{"compound": "Cu₃In₂GaSe₆", "space_group": "P-4m2", "system": "neutral point defect V_In, relative to the pure elements, supercell of 24 atoms", "method": "PET-OMat-S (machine-learned potential)", "formation enthalpy [eV]": 2.6}
{"compound": "SrAl₄(100) surface", "space_group": "I4/mmm", "system": "t_film = 6.6 Å", "method": "GGA-PBEsol", "WF [eV]": 3.9, "observed": "SrAl4 (body-centred tetragonal, I4/mmm): work function 3.05 eV (film, (001) face, UPS secondary electron cutoff)"}
{"compound": "MgCdS2", "space_group": "P4/mmm", "system": "(110) surface, 15.9 Å film", "method": "r²SCAN", "electron affinity (EA) [eV]": 4.2}
{"compound": "Si₅C(100) surface", "space_group": "I-4m2", "system": "7.1 Å thick hydrogen-passivated film", "method": "GGA-PBEsol", "electron affinity (EA) [eV]": 4.0}
{"compound": "AlAs(110) surface", "system": "t_film = 4.1 Å", "method": "HSE", "ionisation energy [eV]": 6.1, "observed": "AlAs (F-43m): ionisation energy 6 eV"}
{"compound": "Hf3TiC4", "space_group": "Cmmm", "system": "neutral Hf-on-Ti antisite, 32-atom cell", "method": "BLYP", "density of states within about 0.4 eV of the Fermi energy [states/eV per atom]": 0.147}
{"compound": "Mg₃ZnCd₂S₃Se₃", "space_group": "P31m", "method": "GGA-PBE", "remark": "doubtful: it includes the strain energy of another functional's geometry", "formation energy referenced to the P3m1 phases of MgCdSSe and MgZnSSe [meV per atom]": -4.047}
{"compound": "Mn₃Co₃Sn₂", "space_group": "Amm2", "method": "GGA-PBE", "formation energy from the elements [eV per atom]": 0.1}
{"compound": "In₃GaAlP₅(11-20) surface", "space_group": "R3m", "system": "t_film = 4.0 Å", "method": "HSE03", "calculated energy gap [eV]": 2.5}
{"compound": "Au₂Cu₅(100) surface", "space_group": "C2/m", "system": "t_film = 4.4 Å", "method": "GGA-PBE", "remark": "doubtful: it includes the strain energy of another functional's geometry", "E_surf [J/m²]": 1.4}
{"compound": "RuNiSi₄", "space_group": "P4/mmm", "method": "GGA-PBEsol", "incompressibility [GPa]": 170}
{"compound": "MoSiC₂", "space_group": "P-4m2", "system": "neutral point defect Si_C, relative to the pure elements, supercell of 32 atoms", "method": "MACE-MPA-0 (machine-learned potential)", "formation enthalpy [eV]": 1.7}